{"compound": "intermetallic BaSrZn", "space_group": "#123", "method": "OFR2", "remark": "doubtful: it includes the strain energy of another functional's geometry", "formation energy from the elements [eV/atom]": -0.12}
{"compound": "intermetallic MgHfAg₄", "space_group": "#65", "method": "optB88-vdW", "formation energy from the elements [eV/atom]": -0.13}
{"compound": "intermetallic TiAuZnSn", "space_group": "#47", "method": "PBEsol", "formation energy from the elements [eV/atom]": -0.33}
{"compound": "hafnium zirconium tin oxide HfZrSn₂O₈", "space_group": "#71", "method": "r2SCAN+D3(BJ)-ATM", "formation energy from the elements [eV/atom]": -2.82}
{"compound": "ordered Sn₀.₁₂₅Ge₀.₂₅Si₀.₆₂₅", "space_group": "#121", "method": "PBEsol", "formation energy from the elements [eV/atom]": 0.06}
{"compound": "sodium silver platinum bromide NaAgPtBr₆", "space_group": "#149", "method": "SevenNet-0 (machine-learned potential)", "formation energy from the elements [eV/atom]": -0.69}
{"compound": "Ga3AlPN3", "space_group": "Pm", "method": "mBEEF", "remark": "doubtful: it includes the strain energy of another functional's geometry", "formation energy from the elements [eV/atom]": -0.60}
{"compound": "nickel indium carbide Ni₃InC", "space_group": "#221", "method": "r2SCAN", "formation energy from the elements [eV/atom]": -0.07}
{"compound": "Cs1 Ge1 Se3", "space_group": "#2", "method": "rev-vdW-DF2", "remark": "doubtful: it includes the strain energy of another functional's geometry", "formation energy from the elements [eV/atom]": -0.62}
{"compound": "Fe2 P1 Si1 Y1", "space_group": "#107", "method": "r2SCAN+rVV10", "formation energy from the elements [eV/atom]": -0.76}
{"compound": "intermetallic MgTaIr₂", "space_group": "#47", "method": "MS-B86bl", "formation energy from the elements [eV/atom]": -0.52}
{"compound": "La2YHf", "space_group": "Pmmm", "method": "PBEsol", "formation energy from the elements [eV/atom]": 0.16}
{"compound": "ordered AlP₀.₆As₀.₄", "space_group": "#44", "method": "r2SCAN", "formation energy from the elements [eV/atom]": -0.70}
{"compound": "Pb3 S2 Te1", "space_group": "#164", "method": "PBEsol", "formation energy from the elements [eV/atom]": -0.48}
{"compound": "intermetallic Sc₃Pd₂Ni", "space_group": "#123", "method": "PBEsol", "formation energy from the elements [eV/atom]": -0.76}
{"compound": "intermetallic CaNi₂LiZn₂", "space_group": "#164", "method": "HSE06", "formation energy from the elements [eV/atom]": -0.12}
{"compound": "tetragonal SiS2", "space_group": "I-42d", "experimental value": "SiS2 (Ibam): formation enthalpy -250 kJ/mol (298 K, thermochemical tables)", "method": "LAK", "remark": "doubtful: it includes the strain energy of another functional's geometry", "formation energy from the elements [eV/atom]": -0.78}
{"compound": "lead germanide Pb₃Ge₄", "space_group": "#166", "method": "LDA", "remark": "doubtful: it includes the strain energy of another functional's geometry", "formation energy from the elements [eV/atom]": 0.22}
{"compound": "Al1 Ga4 P2 Sb3", "space_group": "#160", "method": "LDA", "formation energy from the elements [eV/atom]": -0.22}
{"compound": "intermetallic W₂RuIr", "space_group": "#139", "method": "r2SCAN+SOC", "formation energy from the elements [eV/atom]": -0.12}
{"compound": "ordered Cd₀.₈Zn₀.₂S", "space_group": "#119", "method": "MS1", "remark": "doubtful: it includes the strain energy of another functional's geometry", "formation energy from the elements [eV/atom]": -0.66}
{"compound": "C3 Si1 Ti1 V1", "space_group": "#156", "method": "HSE06", "formation energy from the elements [eV/atom]": -0.09}
{"compound": "Se1 Te1 V1", "space_group": "#12", "method": "PET-OMat-S (machine-learned potential)", "remark": "doubtful: it relaxed to a cell whose proportions differ from the given one's by over 8%", "formation energy from the elements [eV/atom]": -0.51}
{"compound": "As1 Ga1 In2 P2", "space_group": "#5", "method": "OFR2", "remark": "doubtful: it includes the strain energy of another functional's geometry", "formation energy from the elements [eV/atom]": -0.34}